{"compound": "Nb4ZnAlN2", "space_group": "P-6m2", "method": "r2SCAN+D3(BJ)-ATM+SOC", "volume [Å³/atom]": 13.9}
{"compound": "RbBa2TaO5", "space_group": "Immm", "method": "TASK", "calculated band gap [eV]": 4.59}
{"compound": "NbMo2Pt", "space_group": "P4/mmm", "method": "DFT (PBEsol)", "elastic constant C13 [GPa]": 224.8, "elastic constant C33 [GPa]": 298.0, "elastic constant C44 [GPa]": 129.6, "Drude plasma energy (mean over directions) [eV]": 7.399, "Drude plasma energy (in the basal plane) [eV]": 7.333, "Drude plasma energy (along c) [eV]": 7.529}
{"compound": "CsZn4P3", "space_group": "P4/mmm", "system": "-1.2% uniaxial strain along [001]", "method": "PBEsol+D3(BJ)", "energy relative to the unstrained cell [meV/atom]": 0.470, "uniaxial stress, positive in tension [GPa]": -0.579}
{"compound": "ordered Hg0.25Zn0.75Te", "space_group": "P3m1", "method": "DFT (r2SCAN)", "mean electron effective mass [m_e]": 0.08}
{"compound": "Zr2TiS3H3I3", "space_group": "Cm", "system": "at the lattice parameters of Zr2TiS3H3Br3", "method": "DD-r2SCANH", "calculated band gap [eV]": 1.85}
{"compound": "1T-HfS2", "system": "(0001) biaxial strain, ε = +0.75%", "method": "r2SCAN+D3(BJ)", "strain normal to the (0001) plane [%]": -0.325}
{"compound": "Ba2ScAuO4", "space_group": "P4/mmm", "method": "DFT (PBEsol)", "lowest optical phonon at the zone centre (negative if imaginary) [cm⁻¹]": 67.52, "mean electronic relative permittivity": 4.963, "long-wavelength refractive index (mean over directions)": 2.228, "birefringence (extraordinary less ordinary index)": 0.158}
{"compound": "Mg2ZnO3", "space_group": "Immm", "method": "DFT (PBEsol)", "formation energy [eV/atom]": -1.92}
{"compound": "BaLiSn", "space_group": "P63/mmc", "method": "MACE-MPA-0 (machine-learned potential)", "shear modulus (Hill average) [GPa]": 12.56, "Young's modulus (Hill average) [GPa]": 27.61, "elastic constant C11 [GPa]": 35.91, "elastic constant C12 [GPa]": 5.96, "elastic constant C13 [GPa]": 5.65, "elastic constant C33 [GPa]": 11.48}
{"compound": "Rb4PdPtSe4", "space_group": "C2/m", "method": "DFT (r2SCAN)", "calculated band gap [eV]": 0.93}
{"compound": "Hf2TiAlC4", "space_group": "Pmmm", "method": "r2SCAN+SOC", "volume [Å³/atom]": 11.4}
{"compound": "wurtzite CdS", "space_group": "P63mc", "system": "-1% uniaxial strain parallel to [1-100]", "method": "DFT (PBEsol)", "volume [Å³/atom]": 24.7, "expt.": "unstrained CdS (P63mc): volume = 25.12 Å³/atom (diffraction)"}
{"compound": "ordered Mn3In0.5Ga0.5C", "space_group": "Fm-3m", "system": "-1% uniaxial strain parallel to [001]", "method": "PET-OMat-S (machine-learned potential)", "volume [Å³/atom]": 11.5}
{"compound": "Cs2H2FBr3", "space_group": "Fmm2", "method": "optB88-vdW", "remark": "doubtful", "hole mass (harmonic mean over directions) [m_e]": 0.937}
{"compound": "Bi2O2Se", "space_group": "I4/mmm", "system": "+1.5% uniaxial strain parallel to [001]", "method": "AM05", "calculated smallest direct gap [eV]": 1.492}
{"compound": "CoAl3", "space_group": "P63/mmc", "method": "PET-OMat-S (machine-learned potential)", "lowest optical phonon at the zone centre (negative if imaginary) [cm⁻¹]": 115.3}
{"compound": "AlSbSiS", "space_group": "P3m1", "method": "PBEsol0", "calculated band gap [eV]": 1.95}
{"compound": "C40 TaSi2", "space_group": "P6422", "method": "DFT (r2SCAN)", "density of states within about 0.2 eV of the Fermi level [states/eV per atom]": 0.330}
{"compound": "AuPd2Zn", "space_group": "P4/mmm", "method": "DFT (LDA)", "density of states within about 0.2 eV of the Fermi level [states/eV per atom]": 0.514}
{"compound": "ordered Li0.5Na0.5GaS2", "space_group": "I-4", "method": "TM", "mean electron effective mass [m_e]": 0.33}
{"compound": "ordered BeZn0.5Hg0.5Se2", "space_group": "I-4", "method": "DFT (PBEsol)", "elastic constant C13 [GPa]": 52.43, "elastic constant C33 [GPa]": 91.18, "elastic constant C44 [GPa]": 42.69, "Poisson's ratio (Hill average)": 0.289, "longitudinal speed of sound in a polycrystal [km/s]": 4.309, "transverse speed of sound in a polycrystal [km/s]": 2.347}
{"compound": "ordered Cd0.8Zn0.2S0.2Te0.8", "space_group": "R3m", "system": "(11-20) biaxial strain, ε = -1%", "method": "hybrid DFT (HSE06)", "strain normal to the (11-20) plane [%]": 0.894}
{"compound": "ScZnIn2", "space_group": "P4/mmm", "method": "optB86b-vdW", "remark": "without LO-TO splitting", "highest zone-center phonon frequency [cm-1]": 228}